DFT results

Compound; Space group; Case; Theory; Remark; Result; experiment
Ta₄N₃; I4/mmm; +2.4% uniaxial strain along [001], other dimensions held; r2SCAN; -; lowest optical phonon at the zone centre (negative if imaginary) 18.01 cm⁻¹; -
BaMgO₂; P4/nmm; -; AK13; doubtful; hole mass (harmonic mean over directions) 1.733 m_e; -
Li6YLuAs4; C2/m; -; WC; -; formation energy -1.0 eV/atom; -
Ba2AuP; R-3m; -; QSGW; -; theoretical smallest direct gap 1.653 eV; -
SrCa3Zn2; P4mm; -; BLYP; -; theoretical band gap 0.0 eV; -
Ti3InN; Pm-3m; -; PBEsol; -; "longitudinal speed of sound in a polycrystal 5.782 km/s; transverse speed of sound in a polycrystal 2.288 km/s; elastic Debye temperature 318.1 K"; -
MgHgS2; I-42d; -; BLYP; -; hole mass (harmonic mean over directions) 0.499 m_e; -
RbZn₄P₃; R3̄m; -; HSE06; -; theoretical smallest direct gap 1.323 eV; -
Y₂InSi; Amm2; -; r²SCAN+rVV10; doubtful; mean Fermi velocity 3.708 10⁵ m/s; -
Ge₅Si₃; Amm2; -; PBEsol; -; lowest optical phonon at the zone centre (negative if imaginary) 64.08 cm⁻¹; -
ZrMoSe₄; Pmmn; -; GFN1-xTB (tight binding); "doubtful: it relaxed to a cell whose proportions differ from the given one's by over 8%; without LO-TO splitting"; highest zone-center phonon 251 cm-1; -
RuNiSi2; P4mm; -; PET-OMat-S (machine-learned potential); -; volume 13 Å³/atom; -
Hf4Al2Si3Ge; Cm; -; PET-OMAD-S (machine-learned potential); -; bulk modulus 130 GPa; -
SrIrZnGa; R3m; -; PET-OMat-S (machine-learned potential); -; formation energy -0.4 eV/atom; -
hexagonal gadolinium oxide; P3̄m1; +3.38% shear strain between [1-100] and [0001]; HSE06; -; "largest spin moment on one atom 6.921 μB; energy relative to the unstrained cell 4.028 meV/atom; shear stress 2.692 GPa"; -
In₂Ga₄AlP₇; Imm2; -; r2SCAN; -; "lattice constant a 3.940 Å; lattice constant b 3.942 Å; lattice constant c 39.26 Å; density 4.098 g/cm³; mean distance to the nearest neighbour 2.407 Å"; -
AlB₂ (aluminum diboride); P6/mmm; +2.4% uniaxial strain along [11-20]; PBEsol; -; volume 9 Å³/atom; -
BaCu₂; P6/mmm; -; r²SCAN+SOC; -; formation energy 0.0 eV/atom; -
BaSr₂Au₃O₆; C2/m; -; HSE06; doubtful: the run may have ended in a false, metastable or unconverged electronic or spin state; theoretical band gap 0.0 eV; -
Cs₂SI₂Cl₂Br₂; Fmmm; -; r²SCAN+D3(BJ)-ATM; doubtful: it includes the strain energy of another functional's geometry; energy of mixing from Cs2SCl4Br2 and Cs2SI4Br2 in the I4/mmm structure -28.55 meV/atom; -
RbCl3; R-3m; -; MACE-MPA-0+D3(BJ) (machine-learned potential); -; bulk modulus 12 GPa; -
K₂PdS₂; Cmc2₁; -; PET-OMAD-S (machine-learned potential); -; volume 24 Å³/atom; -
Ga₄N₂PAs; P4̄2m; -; PET-MAD-S 1.6 (machine-learned potential); -; "mean lattice thermal conductivity at 300 K 26.46 W/(m K); lattice thermal conductivity across the c axis at 300 K 26.08 W/(m K); lattice thermal conductivity along the c axis at 300 K 27.23 W/(m K); mean lattice thermal conductivity at 300 K with a single isotope of each element 26.95 W/(m K)"; -
rock-salt barium oxide; -; +1% biaxial strain in the (001) plane, other dimensions held; PBEsol; "doubtful: two programs disagree under PBEsol; without LO-TO splitting"; highest zone-center phonon 105 cm-1; unstrained BaO (Fm-3m): highest zone-centre phonon = 146 cm⁻¹ (infrared TO mode)